DFT results

| formula | symmetry | case | theory | remark | maximum zone-center phonon frequency (no LO-TO splitting) [1/cm] | measured |
|---|---|---|---|---|---|---|
| monoclinic Pb2CaSrTeS3 | Pm | - | r²SCAN | without LO-TO splitting | 228 | - |
| trigonal BSe | P-3m1 | - | SevenNet-0+D3(BJ) (machine-learned potential) | doubtful: it relaxed to a cell whose proportions differ from the given one's by over 8%; without LO-TO splitting | 926 | - |
| orthorhombic Al2In3As2P3 | Imm2 | - | r²SCAN | without LO-TO splitting | 416 | - |
| tetragonal TlV2 | I4/mmm | at the lattice parameters of Nb2Tl | HSE06 | without LO-TO splitting | 226 | - |
| trigonal Zn2CdBe3S6 | P3m1 | - | PET-OMat-S (machine-learned potential) | without LO-TO splitting | 613 | - |
| In2SnF4 | I4/mmm | - | rVV10 | without LO-TO splitting | 317 | - |
| orthorhombic MnMo3 | Cmmm | - | HSE03 | doubtful; without LO-TO splitting | 262 | - |
| rhombohedral YLiS2 | R-3m | - | PBEsol | without LO-TO splitting | 310 | - |
| tetragonal ZnCdMg2Te4 | P-4m2 | (110) in-plane biaxial strain of +3% | r²SCAN | without LO-TO splitting | 288 | - |
| rock-salt SrO | - | - | LDA | without LO-TO splitting | 218 | highest zone-centre phonon 227 cm⁻¹ (infrared dielectric response) |
| Ga4N3P | P-43m | - | r²SCAN | without LO-TO splitting | 566 | - |
| orthorhombic In4NAs3 | Amm2 | (001) in-plane biaxial strain of -1.5% | HSE06 | without LO-TO splitting | 450 | - |
| K2Mg2Si2O7 | P-31m | at 1.5 GPa | SevenNet-0+D3(BJ) (machine-learned potential) | without LO-TO splitting | 912 | - |
| hexagonal Ga2PdAgTi2 | P-6m2 | 12 GPa | PBEsol | without LO-TO splitting | 315 | - |
| orthorhombic TiZr2NbN2 | Amm2 | - | SevenNet-0 (machine-learned potential) | without LO-TO splitting | 548 | - |
| Sr4AsSbBr2 | P2/m | - | PET-OMat-S (machine-learned potential) | without LO-TO splitting | 152 | - |